Calculated properties

Ba3La8SbF32 (space group P1) by PBE0 (remark: the magnetic order is undecided) => maximum local magnetic moment 0.15 μ_B, saturation magnetic polarisation Js 0.02 T
rhombohedral Lu16Bi15MoO48 (space group #146) by r²SCAN (remark: the magnetic order is undecided) => maximum local magnetic moment 1.70 μ_B, saturation magnetic polarisation Js 0.03 T, energy of the lowest non-ferromagnetic order relative to the ferromagnetic state 0.0 meV per magnetic atom
tetragonal CaGdAlO4 (space group #107) by r²SCAN => maximum local magnetic moment 6.85 μ_B, saturation magnetic polarisation Js 0.00 T, energy of the lowest non-ferromagnetic order relative to the ferromagnetic state -1 meV per magnetic atom
GdTiO3 (space group Pnma) by r2SCAN+U => maximum local magnetic moment 6.83 μ_B, saturation magnetic polarisation Js 1.18 T, energy of the lowest non-ferromagnetic order relative to the ferromagnetic state -25 meV per magnetic atom; vs lab value: saturation moment per atom = 1.16 μB (at high field, magnetization)
AgW23N48 (space group C2) by r²SCAN => maximum local magnetic moment 0.54 μ_B, saturation magnetic polarisation Js 0.04 T
olivine-type LiCoPO4 by r2SCAN+U => maximum local magnetic moment 2.62 μ_B, saturation magnetic polarisation Js 0.00 T, energy of the lowest non-ferromagnetic order relative to the ferromagnetic state -9 meV per magnetic atom; vs lab value: ordered moment = 3.35 μB (olivine, for Co), saturation moment per atom = 0.5143 μB (olivine, orthorhombic, along b, pulsed-field magnetization)
orthorhombic Gd2Co2In (space group #65) by r²SCAN => maximum local magnetic moment 7.26 μ_B, saturation magnetic polarisation Js 1.37 T, Fermi-level spin polarization magnitude 3 %, energy of the lowest non-ferromagnetic order relative to the ferromagnetic state -98 meV per magnetic atom
ilmenite-type ZnMnO3 by r2SCAN+U+rVV10 => maximum local magnetic moment 2.64 μ_B, saturation magnetic polarisation Js 0.72 T, energy of the lowest non-ferromagnetic order relative to the ferromagnetic state 5 meV per magnetic atom